Computed values

Co-Pd compound CoPd (R3̄m); PBEsol; average volume per atom 13 Å³ per atom
tantalum tungsten molybdenum selenide TaWMo₂Se₈ (Pmm2); PBE+D3(BJ) (remark: doubtful); DOS within ~0.4 eV of E_F 0.274 states/eV per atom
NiPt2Pd3Si3 (Amm2); PET-OMat-S (machine-learned potential); bulk elastic modulus 176 GPa
Sb₄Se₃S₃ (Pmn2₁); PBE+D3(BJ); volumetric mass density 5.442 g/cm3; average nearest-neighbor distance 2.601 Å; lattice parameter a 3.917 Å; b-axis lattice constant 11.48 Å; lattice constant c 11.13 Å; average distance between each Se atom and its closest neighbour 2.695 Å
Ni-Sn compound Ni₃Sn₄ (C2/m), (110) slab, 7.6 Å slab; optB88-vdW; surface energy 1.2 J/m^2
SnGeSe₂ (P2₁/m), two-dimensional crystal, N = 3 layers; HSE06@PBE (remark: doubtful: the step to a band edge, which was taken from another method's bands, may not hold here); computed E_gap 1.3 eV
rocksalt NbC (Fm3̄m); PET-OMat-S (machine-learned potential); average volume per atom 11 Å³ per atom [expt.: volume 11.16 Å³/atom (diffraction)]
silver copper sulfide AgCuS (Cmcm), (010) slab, 13.4 Å slab; r2SCAN; valence band maximum below the vacuum level 4.9 eV